When YPtSb (space group F-43m) is calculated with B3LYP, the unit-cell parameter a is 6.665 Å. When it is measured, a = 6.532 Å (powder). When PbVO2(SeO3)F (space group Pbca) is calculated with DFT-LDA, the atomic volume is 13.5 Å³/atom. In experiments on PbVO2(SeO3)F (Pbca), the volume is 14.46 Å³/atom (293 K, diffraction). When Sr(NO3)2 (strontium dinitrate) (space group Pa-3) is calculated with rVV10, the unit-cell parameter a is 7.780 Å. Experiment gives it a = 7.83 Å (G2_1 type, cubic). When α-GeTe (space group R3m) is calculated with SCAN, the atomic volume is 26.6 Å³/atom. In the lab, GeTe (Fm-3m) shows a volume of 27.27 Å³/atom (diffraction). When VOCl (vanadium oxymonochloride) (space group Pmmn) is calculated with r2SCANh, the calculated smallest direct band-gap energy Eg,dir is 2.36 eV. Experiment gives it a band gap of 2.0 eV (bulk). When HgCr2Se4 (space group Fd-3m) is calculated with r2SCAN+D4, the atomic volume is 22.4 Å³/atom. When H-phase Ti2AlC is calculated with r2SCAN+D4, the P-wave velocity is 8.83 km s⁻¹, the vT is 5.56 km s⁻¹ and the characteristic Debye temperature Θ is 760 K. As measured, it has a longitudinal speed of sound of 8.59 km/s (polycrystal, resonant ultrasound spectroscopy), a transverse speed of sound of 5.423 km/s (polycrystal, resonant ultrasound spectroscopy) and a Debye temperature of 732 K (211 MAX phase, from elastic constants). We ran PBEsol+U, on the crystal relaxed again in that, with a U of 6.2 eV on Ni on ilmenite nickel titanium trioxide and found that its highest zone-centre mode frequency (LO/TO splitting included) is 760 cm^-1. When A15 vanadium-gallium is calculated with r2SCAN+D4, the P-wave velocity is 5.87 km s⁻¹, the vT is 3.18 km s⁻¹ and the characteristic Debye temperature Θ is 440 K. In the lab, it shows a Debye temperature of 310 K (0 K, calorimetric, argon-quenched from 1250 °C). We ran vdW-DF2 on galaxite (manganese(II) aluminate) and found that its B0 is 171 GPa. Measurements on it find a bulk modulus of 200 GPa (single crystal, Brillouin scattering). We ran revPBE+D3 on shandite-type Co3Sn2S2 and found that its heat of formation is -0.46 eV per atom. When alpha-BeCl2 (space group Ibam) is calculated with BLYP (remark: it relaxed far from the starting structure), the unit-cell parameter a is 9.706 Å, the length of lattice vector b is 17.531 Å and the lattice parameter c is 5.339 Å. Experimentally, it has a = 5.285, b = 9.807, c = 5.227 Å (diffraction, on the paper's own axes). When dimorphite (tetraarsenic trisulfide) (space group Pnma) is calculated with r2SCAN+rVV10, the atomic volume is 26.5 Å³/atom. Measurements on it find a volume of 26.28 Å³/atom (diffraction). We ran rVV10 on AlSb (aluminium antimonide) (remark: without LO-TO splitting) and found that its maximum zone-center phonon frequency (no LO-TO splitting) is 300 cm^-1. In experiments on it, the highest zone-centre phonon is 319 cm⁻¹ (infrared reststrahlen reflectivity). We ran r2SCAN+rVV10 on chalcopyrite MgSiP2 (space group I-42d) and found that its heat of formation is -0.52 eV per atom. We ran optB88-vdW on Magnéli phase V5O9 (space group P-1) and found that its total magnetic moment per atom is 0.50 μB/atom.